First-principles data

Calculations on SiC (silicon carbide) (P3m1, trigonal) ((11-20) biaxial strain, ε = -2%) with MEAM (force field) yield a volume per atom of 10.1 A^3/atom. Measurements on unstrained SiC (R3m) find a volume of 10.33 Å³/atom (diffraction).

With AM05, we obtain for Sn7Si (Cm) a heat of formation of 0.08 eV per atom.

Calculations on Co₆Ga₆Mn (Immm, orthorhombic) with r²SCAN yield a mass density of 8.021 g/cm³, an average nearest-neighbour interatomic distance of 2.500 Å, a unit-cell edge length a of 4.893 Å, a lattice constant b of 8.276 Å, a cell length c of 8.456 Å and an average Co-site bond length (10 nearest neighbors) of 2.489 Å.

With LDA, we obtain for Fe₅Sc₄Zr (P4/mmm, tetragonal) (remark: without LO-TO splitting) a highest Γ-point phonon frequency of 284 cm^-1.

With HSE06, we obtain for N₂OTaY (P4mm, tetragonal) (at a pressure of 10 GPa) an electron effective mass of 0.23 m0.

With r²SCAN+D3(BJ), we obtain for SSeW₃ (Cmcm, orthorhombic) (lattice fixed to that of Nb₃SeS) an average nearest-neighbour interatomic distance of 2.569 Å and a d_avg (W site to first-shell neighbours) of 2.699 Å.

With AM05, we obtain for In₄NP₂Sb (P3m1, trigonal) (remark: doubtful: it includes the strain energy of another functional's geometry) a heat of formation of 0.04 eV per atom.

Calculations on Br₄I₂NbTl₂ (I4/mmm, tetragonal) with SOGGA yield a calculated electronic band gap of 0.00 eV.